According to r2SCAN with spin-orbit coupling, Cs2CuSb in Cmcm (temperature: 600, doping: 20) has a transport effective mass of electrons for n = 10²⁰ cm⁻³ at 600 K of 0.69 m_0, a peak thermoelectric power factor (PF) for electrons at 600 K with a constant relaxation time of 10 fs of 51.5 μW/(cm K²), a (S²σ)_max for electron doping along the highest-PF axis (CRTA, τ = 10 fs, T = 600 K) of 72.0 μW/(cm K²), a hole conductivity effective mass m*c (p = 10²⁰ cm⁻³, T = 600 K) of 4.37 m_0, a (S²σ)_max for hole doping (CRTA, τ = 10 fs, T = 600 K) of 14.3 μW/(cm K²) and a peak thermoelectric power factor (PF) for holes along the most favourable axis at 600 K with a constant relaxation time of 10 fs of 36.9 μW/(cm K²).
At the r²SCAN level, orthorhombic Tc3O8 in Cmmm, No. 65 (remark: the magnetic order is undecided) shows a magnetic moment per atom of 0.15 μB per atom.
According to PBEsol+DMFT at 600 K with a fixed double counting, paramagnetic, tetragonal La3Co4Ge4 in I4/mmm, No. 139 (double counting: fixed, kelvin: 600) has a DMFT-calculated electronic gap of the paramagnet of 0.0 eV, a DMFT mass enhancement of 1.8, an electronic specific heat coefficient γ per formula unit from dynamical mean-field theory of 68.2 mJ/(mol K²), a max. long-lived local moment mz (DMFT, PM phase) of 0.5 μB and a maximum instantaneous local moment along a single axis (DMFT) of 1.49 μB.
At the r²SCAN level, CuFe(CN)3 in P-1 shows a density ρ of 2.58 g/cc, an E_compound − E_competing phases of 424 meV atom⁻¹ and a cohesive energy per atom of 5.34 eV per atom.
At the r²SCAN level, LaLu3O6 in Pmc21 shows an E_form of -3.75 eV per atom.
At the GGA-PBEsol level, orthorhombic Ca2Pd4GaGe in Pmn21, No. 31 shows a cell volume per atom of 18.0 A^3/atom.
At the r²SCAN level, monoclinic NaCuFe2O4 in Pc, No. 7 shows a highest magnetic moment on any atom of 3.49 μB, a saturation magnetic polarisation Js of 0.00 T and an energetic preference for ferromagnetism over the lowest-lying alternative ordering of -352 meV per magnetic atom.
According to r²SCAN, tetragonal AlPS4 in P-42c, No. 112 has a cell volume per atom of 25.6 A^3/atom. In the lab, AlPS4 (P222) shows a volume of 23.99 Å³/atom (diffraction).
At the DD-RSH-CAM with spin-orbit coupling level, rhombohedral CsCaCl3 in R-3c, No. 167 shows a theoretical excess of the smallest direct bandgap over the fundamental bandgap at the DD-RSH-CAM level of 0.00 eV.
At the GGA-PBE level, orthorhombic SrNi5As3 in Cmcm, No. 63 shows a magnetic moment per atom of 0.00 μB per atom.
At the HSEsol level, tetragonal HgGa2Se4 in I-42m, No. 121 shows an E_form of -0.61 eV per atom.
According to r2SCAN+U, triclinic Mn2FeMoO6 in P1, No. 1 has a cell volume per atom of 11.2 A^3/atom.
According to r²SCAN, KZrTiF7 in Cmcm has an E_form of -3.64 eV per atom.
According to r²SCAN, tetragonal Ba2Ni5As7 in P-4m2, No. 115 has a magnetic moment per atom of 0.00 μB per atom.
At the r²SCAN level, tetragonal Fe2Ir2H in I4/mmm, No. 139 shows a magnetic moment per atom of 0.00 μB per atom.
At the r²SCAN level, KCo2Sb2 in I4/mmm shows a cell volume per atom of 22.3 A^3/atom.